Simulation summary

Calculations on Pd2CdPb (Fm-3m) with r²SCAN+rVV10 yield a bulk modulus of 119 GPa.

Calculations on TiIrBe2 (Fm-3m) with r2SCAN yield a bulk modulus of 202 GPa.

With r²SCAN+U, we obtain for Ti5ReO12 (P2/c) a bulk modulus of 193 GPa.

Calculations on Cu2OF2 (Fddd) with r²SCAN+rVV10 yield a bulk modulus of 43 GPa.

With r2SCAN, we obtain for KLaRuH6 (F-43m) a bulk modulus of 56 GPa.

Calculations on Sr2LaTaO6 (Pc) with r2SCAN yield a bulk modulus of 126 GPa.

Calculations on Fe3VS4 (Cc) with r²SCAN+rVV10 yield a bulk modulus of 90 GPa.

Calculations on TaNb8Ge (R-3m) with r2SCAN yield a bulk modulus of 177 GPa.

With r2SCAN, we obtain for La2Be2GeAs (P63mc) a bulk modulus of 85 GPa.

Calculations on CoNi6Ga (P-6m2) with r2SCAN yield a bulk modulus of 210 GPa.

Measurements on CrO2 (P42/mnm) find a bulk modulus of 235 GPa (powder, high-pressure X-ray diffraction). With r²SCAN+U, we obtain for rutile CrO2 (P42/mnm) a bulk modulus of 244 GPa.

Calculations on La3Mn2Os3O14 (C2) with r²SCAN+U yield a bulk modulus of 163 GPa.

With r²SCAN+U, we obtain for Cu4V3O8 (R3) a bulk modulus of 125 GPa.

With r²SCAN+rVV10, we obtain for As4Te4 (P-1) (spin-unpolarized) a bulk modulus of 16 GPa.

Calculations on NiRuTaO6 (Pmn21) with r²SCAN+U yield a bulk modulus of 208 GPa.

Calculations on TiCrC2 (P63/mmc) (spin-unpolarized) with r2SCAN yield a bulk modulus of 308 GPa.